Calculated properties

Crystal, Symmetry, Case, Method, Remark, Result, measured
La3GaC, #221, (100) surface, r2SCAN, -, surface energy 0.7 J m-2, -
IrO3 (iridium trioxide), #167, -, r2SCAN, -, density 9.38 g cm⁻³; energy above the convex hull of competing phases 111 meV per atom; DOS at the Fermi level 0.44 per eV per atom, -
SrNi4O8, #166, "(0001) surface, slab: large", the study of adsorption in HSE06 (starting from r²SCAN's structures), -, ΔE_ads(NH3) at the HSE06 level -1.08 eV, -
Ti3Mn2Rh, P4/mmm, -, r2SCAN, -, V/N 14 Å3/atom, -
BaSnF6 (barium hexafluorostannate), #148, -, HSE06, -, calculated band gap 7.8 eV, -
BeSnAsP, #9, (110) surface, r2SCAN, may be polar, surface energy 1.0 J m-2, -
Cu3NbO4, #121, (112) surface, r2SCAN, perhaps lowered by a distortion, surface energy 0.3 J m-2, -
Li2CaGeO4 (lithium calcium germanate), #121, -, HSE06, -, calculated band gap 6.2 eV, -
Hf3Ru4In, #166, (01-18) surface, r2SCAN, -, surface energy 2.4 J m-2, -
CaGa2Sb2O7, #155, -, "HSE06 with spin-orbit coupling where it matters, over all directions", -, effective mass of electrons 0.90 m_e, -
NiPtF6, #148, -, r²SCAN+rVV10, -, magnetization M 0.2 μB per atom, "saturation moment per atom 0.136 μB (LiSbF6 type, 4.2 K, magnetization vs 1/H)"
Ru2Ir, #63, (130) surface, r2SCAN, -, WF 5.0 eV, -
BiGa7Nb8O32, #1, spin-restricted, r²SCANh, -, heat of formation -2.5 eV/atom, -
LaCu2Bi2, #129, spin-restricted, r²SCAN+rVV10, -, heat of formation -0.4 eV/atom, -
Ba4ZrRu3O12, #166, -, HSE06, -, calculated band gap 1.3 eV, -
Ra2NdTaO6, #225, -, DD-r²SCANH, 4f levels left out, difference between the lowest direct and fundamental band gaps (E_dir − Eg) in DD-r2SCANH 0.02 eV, -
Y3AlO6, Cmc21, -, derived from a search for surface states (r²SCAN), -, semilocal Eg(surface)/Eg(bulk) 78 %, -
Sr3Co2O6, #167, (11-23) surface, the study of adsorption in HSE06+D4 (starting from r²SCAN's structures), -, adsorption energy ΔE_H calculated with HSE06+D4 -2.26 eV, -
CaTe2O5, #14, (100) surface, "band alignment (HSE06, as a correction to r²SCAN)", -, "electron barrier height Φe from cubic SiC calculated with HSE06 1.46 eV; HSE06 hole injection barrier from cubic SiC 1.03 eV; HSE06 barrier height min(Φe, Φh) from SiC (cubic) for the most stable surface orientation 1.03 eV", -
β-NiZn, Pm-3m, -, "r²SCAN, from the Fermi surface", -, ⟨ħω_p⟩ 6.49 eV, -
CsCl-type NdTl, -, spin-restricted, r2SCAN, 4f levels left out, calculated band gap 0.0 eV, -
SrTeO4 (strontium tellurate), #14, spin-restricted, r²SCAN+rVV10, -, V/N 15 Å3/atom, "SrTeO4 (Pbcn): volume 15.40 Å³/atom (295 K, diffraction)"
kyawthuite (bismuth antimonate), -, -, r2SCAN, no self-trapped carrier was found, electron self-trapping energy 0.00 eV; small electron polaron binding energy on a metal or metalloid site 0.00 eV, -
orthorhombic perovskite CaVO3, -, -, HSE06, -, calculated direct band gap 1.76 eV; density 4.31 g cm⁻³; energy above the convex hull of competing phases 24 meV per atom, "density 4.291 g/cm³ (perovskite type, X-ray cell volume)"
MoNCl3 (molybdenum nitride trichloride), #2, -, r²SCAN+D4, -, density 2.88 g cm⁻³; energy above the convex hull of competing phases 114 meV per atom, density 2.93 g/cm³ (X-ray density)
Ba5P2O2, #46, -, HSE06, -, calculated band gap 1.9 eV, -
matlockite-type strontium fluorochloride, -, -, HSE06, -, calculated direct band gap 7.34 eV, -
Sn2O3, R-3, -, HSE06, -, calculated band gap 3.5 eV, -
FeNi5, #12, -, r2SCAN, -, largest local moment 3.04 μ_B; μ_0M_s 1.18 T; spin polarization ratio at the Fermi energy (absolute value) 67 %; magnetic energy difference ΔE = E_other − EFM (lowest-energy other order) 48 meV per magnetic atom, -
Al4TiO8, #12, Zn-for-Al substitution, "the study of a defect (r²SCAN, against HSE06's band edges, with one trapped carrier's self-interaction removed)", -, "formation energy of the defect with the Fermi level at mid-gap, under growth conditions that favour it 1.27 eV", -
HfNb2C3, Immm, -, r2SCAN, -, magnetization M 0.0 μB per atom, -
LaRhBi2, #129, (100) surface, r²SCAN+rVV10, -, surface energy 0.9 J m-2, -